Calculated properties

Task: estimate the revTPSS result for C8H18N2Te4 (C2/m) (at 0.5 GPa).
Answer: hole effective mass m_h* harmonically averaged over directions 2.257 m_e

Task: estimate the hybrid DFT (HSE06) result for ScK2H5 (P4/mmm).
Answer: crystallographic density D_x 1.349 g cm⁻³, mean NN distance 2.221 Å, a-axis lattice constant 6.359 Å, lattice constant c 3.901 Å and ⟨d⟩ from the Sc site to its 6 NNs 1.965 Å

Q: What does SCAN give for CrSrO2 (P4/mmm) (biaxially strained by +2% in the (100) plane)?
A: The largest atomic spin magnetic moment is 3.109 μB.

Q: What does DFT (r2SCAN) give for Cu3AsS4 (P-43m)?
A: The formation enthalpy is -0.28 eV/atom.
Experimentally, Cu3AsS4 (Pmn21) has a formation enthalpy of -172.2 kJ/mol (powder, 298 K, EMF).

Q: What does TM give for HfZrSnSe6 (P312) (remark: doubtful: it includes the strain energy of another functional's geometry)?
A: The formation enthalpy is -1.02 eV/atom.

Task: estimate the HSE03 result for NbP2 (C2/m) (+2% biaxial strain in the (001) plane).
Answer: theoretical band-gap energy 0.00 eV

Task: estimate the DFT (PBEsol) result for Al2B6N5P3 (P3m1).
Answer: V/N 9.2 A^3/atom

Task: estimate the DFT (LDA) result for CsCl-type CsBr (Pm-3m).
Answer: V/N 35.4 A^3/atom

Q: What does HISS give for Mo2W3Ta3 (Immm) (+2.4% strain applied along the [001] axis)?
A: The theoretical band-gap energy is 0.00 eV.

Q: What does DFT (r2SCAN) give for AgCuNi12Zn2 (Cmmm)?
A: The crystallographic density D_x is 9.256 g cm⁻³, the mean NN distance is 2.446 Å, the a-axis lattice constant is 7.027 Å, the unit-cell parameter b is 10.18 Å, the lattice constant c is 5.049 Å and the ⟨d⟩ from the Zn site to its 12 NNs is 2.538 Å.

Task: estimate the PET-OMat-S (machine-learned potential) result for Li2NiFe (P4mm).
Answer: single-crystal elastic constant C44 16.76 GPa, Voigt-Reuss-Hill Poisson ratio ν_VRH 0.283, longitudinal acoustic velocity (polycrystalline average) 4.177 km s⁻¹, transverse acoustic velocity v_T in polycrystalline form 2.296 km s⁻¹ and θ_D from the mean sound velocity 321.6 K

Task: estimate the HSE12s result for Ni2PtCo3W2 (Pmm2) (keeping the Fe2Co3PtNi2 lattice).
Answer: N(E) within ~0.2 eV of E_F 0.488 states/eV per atom